{"formula": "In5GaNAs5", "sg": "Cm, #8", "case": "at a pressure of 2 GPa", "xc": "r²SCAN", "lattice constant a [Å]": 21.17, "lattice constant b [Å]": 4.095, "lattice constant c [Å]": 7.146, "density [g/cm³]": 5.877, "mean distance to the nearest neighbour [Å]": 2.403, "shortest distance from In to its first shell of neighbours [Å]": 2.218}
{"formula": "MgVF6", "sg": "C2/m, #12", "case": "(100) in-plane biaxial strain of +2%", "xc": "HSE06", "net magnetic moment [μB per atom]": 0.12}
{"formula": "hydrogen bromide phase III", "sg": "Cmc21, #36", "case": "(001) in-plane biaxial strain of +1.2%", "expt.": "unstrained HBr (Cmc21): volume = 23.36 Å³/atom (diffraction)", "xc": "MACE-MPA-0+D3(BJ) (machine-learned potential)", "remark": "doubtful: it relaxed to a cell whose proportions differ from the given one's by over 8%", "volume [Å³ per atom]": 24.0}
{"formula": "C16H10HgN4S4", "sg": "C2, #5", "case": "at a pressure of 1 GPa", "xc": "HSE06+D3", "longest distance from S to its first shell of neighbours [Å]": 1.720, "change in volume [%]": -8.374}
{"formula": "Ge2SbTe2Se", "sg": "Pm, #6", "xc": "rVV10", "formation energy [eV per atom]": -0.05}
{"formula": "Sr2AlTaO6 (strontium aluminum tantalate)", "sg": "P4/mmm, #123", "case": "P4/mmm-ordered, unlike-pair fraction 33%", "xc": "WC", "remark": "doubtful: it includes the strain energy of another functional's geometry", "energy relative to the Fm-3m order [meV/atom]": 54.24}
{"formula": "Ca3GeO5", "sg": "P-43m, #215", "case": "under biaxial strain of -1.5% in the (001) plane, other dimensions fixed", "xc": "HSE06", "remark": "doubtful", "hole mass (harmonic mean over directions) [m_e]": 1.954}
{"formula": "CrCo4Al3", "sg": "P4/mmm, #123", "xc": "MACE-MPA-0 (machine-learned potential)", "lowest optical phonon at the zone centre (negative if imaginary) [cm⁻¹]": 116.2}
{"formula": "Fe3Co3Ni4", "sg": "P3m1, #156", "expt.": "Fe3Co3Ni4 (alloy, Fm-3m): saturation moment per atom = 1.459 μB (saturation magnetisation from 60-300 K extrapolated to 0 K)", "xc": "PBEsol", "net magnetic moment [μB per atom]": 1.41}
{"formula": "TiSnS2Se2", "sg": "C2/m, #12", "case": "under biaxial strain of +1.6% in the (100) plane, other dimensions fixed", "xc": "HSE06", "calculated band gap [eV]": 0.00}
{"formula": "TaMo3Pt2Co2", "sg": "Fmm2, #42", "xc": "HSE06", "calculated band gap [eV]": 0.00}
{"formula": "MoPt3", "sg": "Pm-3m, #221", "xc": "HSE06", "bulk modulus [GPa]": 271}
{"formula": "In4AlN3Sb2", "sg": "Imm2, #44", "xc": "MACE-MPA-0 (machine-learned potential)", "formation energy [eV per atom]": -0.02}
{"formula": "MgCo6GaC2", "sg": "Fm-3m, #225", "xc": "LDA", "density of states within about 0.2 eV of the Fermi level [states/eV per atom]": 0.830, "largest spin moment on one atom [μB]": 0.000}
{"formula": "Pd3SeS5", "sg": "R3", "case": "-1% biaxial strain in the (0001) plane", "xc": "r2SCAN+D3(BJ)", "calculated band gap [eV]": 0.00}
{"formula": "NiZrGeAs", "sg": "P4/nmm, #129", "xc": "LDA", "largest spin moment on one atom [μB]": 0.000}